DFT results

[r2SCAN meta-GGA] Hf2TiCo2Hg2 (I4/mmm): density ρ = 12.66 g/cm^3, energy above the convex hull of competing phases = 54 meV atom⁻¹, cohesive energy Ec = 4.19 eV atom⁻¹, density of states at the Fermi level = 0.43 per eV per atom
[r2SCAN+rVV10] GeP3 (#166): calculated band gap = 0.00 eV
[HSE06 hybrid DFT] Cs7Ga9S16 (#3): calculated band gap = 3.53 eV
[r2SCAN meta-GGA] Ag2HgSiO4 (#42): density ρ = 7.34 g/cm^3, energy above the convex hull of competing phases = 81 meV atom⁻¹, cohesive energy Ec = 4.00 eV atom⁻¹
[r2SCAN meta-GGA] rhombohedral perovskite LaNiO3(01-12) slab: surface energy γ = 1.68 J m⁻²
[a hybrid's calculation of manganese's light (HSE06 ΔSCF on r2SCAN+U's structure, scaled to measurement)] LuZnGaO4 (#91): photon energy of Mn(II) emission = 2.45 eV
[HISS] Na6MgCd3Sb2O12 (#3): calculated Eg (HISS) = 4.32 eV
[r2SCAN meta-GGA] cubic BaSnO3 (#221): E_f = -2.46 eV atom⁻¹
[r2SCANh] Ca2ZnMn2(CN2)5 (#12): calculated band gap = 3.63 eV
[r2SCAN+rVV10] SiB39P40 (#81): E_f = -0.46 eV atom⁻¹
[r2SCAN meta-GGA] Y2(SO4)3 (#167): B0 = 49 GPa
[r2SCAN meta-GGA] Nb3Co2Au3 (P4/mmm): magnetic moment = 0.00 μB/atom
[r2SCAN meta-GGA] Lu2GeO5 (#15): magnetic moment = 0.00 μB/atom
[r2SCAN meta-GGA] BaZr16C12O8 (#166): B0 = 121 GPa
[r2SCAN meta-GGA] K4Cu2Te2S (C2/c), (101) surface: surface energy γ = 0.22 J m⁻²
[r2SCAN meta-GGA] SrBiAlTiO6 (R3): density ρ = 6.78 g/cm^3, energy above the convex hull of competing phases = 46 meV atom⁻¹, cohesive energy Ec = 5.78 eV atom⁻¹
[r2SCAN meta-GGA] Ir4SnSb3 (#25): density ρ = 13.35 g/cm^3, energy above the convex hull of competing phases = 53 meV atom⁻¹, cohesive energy Ec = 5.18 eV atom⁻¹, density of states at the Fermi level = 0.40 per eV per atom
[r2SCAN meta-GGA] Hf4ZrN5 (#87), neutral N vacancy (VN): change in total supercell magnetisation on introducing a vacancy = 0.00 Bohr magnetons
[r2SCAN meta-GGA] VCr2 (#139): density ρ = 6.73 g/cm^3, energy above the convex hull of competing phases = 32 meV atom⁻¹, cohesive energy Ec = 3.83 eV atom⁻¹, density of states at the Fermi level = 0.65 per eV per atom
[r2SCAN+rVV10] PdInTe4 (#10): cell volume per atom = 27.1 Å^3/atom
[r2SCAN+U] KCu3Ni3Sc(P2O7)4 (#1): density ρ = 3.84 g/cm^3, energy above the convex hull of competing phases = 47 meV atom⁻¹
[r2SCAN meta-GGA] Heusler Ru2TiAl (#225): calculated band gap = 0.00 eV
[r2SCAN meta-GGA] SrPtO3 (#61), face: (2 0 3): relative area of the {203} form in the equilibrium morphology = 0.0 %
[r2SCAN meta-GGA] Zr5Sb3N (P63/mcm): density ρ = 7.82 g/cm^3, energy above the convex hull of competing phases = 30 meV atom⁻¹, cohesive energy Ec = 5.58 eV atom⁻¹, density of states at the Fermi level = 0.64 per eV per atom